DFT results

crystal & symmetry & system & theory & remark & theoretical minimum direct band gap [eV] & measured \\
\hline
HfSiC2 & Cm & - & PBEsol & - & 0.873 & - \\
rhombohedral Ca$_2$OTe & R$\bar{3}$m & - & HSE06@PBE & - & 1.308 & - \\
tetragonal Na$_2$FBr & P4/mmm & - & PBEsol & - & 4.504 & - \\
MgZn3Se2Te2 & P3m1 & +2.4% biaxial strain in the (0001) plane & PBE+rVV10L+U & - & 0.870 & - \\
orthorhombic AlBP$_2$ & Pmm2 & - & optB86b-vdW & - & 0.850 & - \\
tetragonal Li$_3$SbO$_4$ & I4/mmm & - & HSEsol & - & 3.919 & - \\
hexagonal SnC & P6$_3$mc & - & HSE06@PBE & - & 1.529 & - \\
SnHfS$_2$Se$_2$ & - & atomically thin sheet & HSE06 & - & 1.182 & - \\
monoclinic InGaO$_3$ & C2/m & under an applied pressure of 16 GPa & HSE06@PBE & - & 3.582 & InGaO3 (β-Ga2O3 type, C2/m) at ambient pressure: band gap 3.3 eV (approximate) \\
HgZn7SeTe7 & Pm & +1% uniaxial strain along [001] & rSCAN & - & 0.933 & - \\
SnSi5C6 & P3m1 & - & HSE06@PBE & - & 3.450 & - \\
trigonal CdZnS$_2$ & P3m1 & +2% uniaxial deformation along [0001], cell otherwise fixed & HSE06@PBE & - & 2.300 & - \\
InGaAl2O6 & No. 8 & (010) in-plane biaxial strain of -3% & HSE06@PBE & - & 4.779 & - \\
tetragonal HfZrO$_4$ & P$\bar{4}$m2 & - & GW (G₀W₀@LDA) & - & 6.266 & - \\
wurtzite SiGe & - & uniaxial strain ε = -1.5% along [1$\bar{1}$00] & PBE & - & 0.476 & - \\
hexagonal KZnP & P6$_3$/mmc & -1% biaxial strain parallel to (0001) & GW (G₀W₀@PBEsol) & - & 1.450 & - \\
cubic LiMgF$_3$ & Pm$\bar{3}$m & - & GW (G₀W₀@LDA) & - & 7.546 & - \\
BiSbO4 & Cmmm & - & r2SCAN+SOC & - & 2.195 & - \\
löllingite-type RuAs$_2$ & - & - & HSEsol & - & 1.404 & - \\
orthorhombic SiO$_2$ & Ima2 & - & HSE06@PBE & - & 7.692 & SiO2 (P42/mnm): optical gap 8.75 eV (single crystal, 290 K, optical absorption threshold) \\
orthorhombic HfTiO$_4$ & Pmn2$_1$ & - & PBEsol & - & 2.077 & - \\
cubic Cs$_2$YAuCl$_6$ & Fm$\bar{3}$m & - & PBE & - & 2.448 & - \\
trigonal Zn$_2$SSe & P3m1 & +1.5% biaxial strain parallel to (0001) & HSE06@PBE & - & 2.750 & - \\
tetragonal LuSi$_2$NbO$_8$ & I$\bar{4}$m2 & -3% biaxial strain parallel to (001) & PBEsol & doubtful & 3.219 & - \\